alpha-TiBr3: calculated and measured properties

Formation energy: calculated: LDA -1.627 eV/atom; BEEF-vdW -1.407 eV/atom; rVV10 -1.512 eV/atom; HSE06+D3(BJ) -1.663 eV/atom; r²SCAN+D3(BJ) -1.641 eV/atom; r²SCAN+rVV10 -1.437 eV/atom; PBE+D3(BJ) -1.446 eV/atom | lab: -553 kJ/mol, or -1.43 eV/atom (formation enthalpy, BiI3 type); -546.4 kJ/mol, or -1.416 eV/atom (formation enthalpy, 298 K); -131.5 kcal/mol, or -1.426 eV/atom (formation enthalpy, BiI3 type, 298 K)
Density: calculated: r²SCAN+rVV10 4.26 g/cm³; r²SCAN+D3(BJ) 4.254 g/cm³; rev-vdW-DF2 4.453 g/cm³; PBE+D3(BJ) 4.504 g/cm³ | lab: 4.24 g/cm³ (rhombohedral, X-ray diffraction); 4.4 g/cm³
Volume: calculated: rVV10 27.3 Å³/atom; r²SCAN+D3(BJ) 28.06 Å³/atom; HSE06+D3(BJ) 27.21 Å³/atom; BEEF-vdW 30.94 Å³/atom; PBE+D3(BJ) 26.51 Å³/atom; rev-vdW-DF2 26.81 Å³/atom; r²SCAN+rVV10 28.04 Å³/atom; LDA 24.89 Å³/atom | lab: 28.21 Å³/atom (diffraction)
Lattice constant c: calculated: rev-vdW-DF2 18.57 Å; r²SCAN+D3(BJ) 18.61 Å; PBE+D3(BJ) 18.55 Å | lab: 18.698 Å (BiI3 type)
Lattice constant a: calculated: rev-vdW-DF2 6.324 Å; PBE+D3(BJ) 6.295 Å; r²SCAN+D3(BJ) 6.465 Å | lab: 6.459 Å (BiI3 type); 6.47 Å (BiI3 type); 6.46 Å (DO5)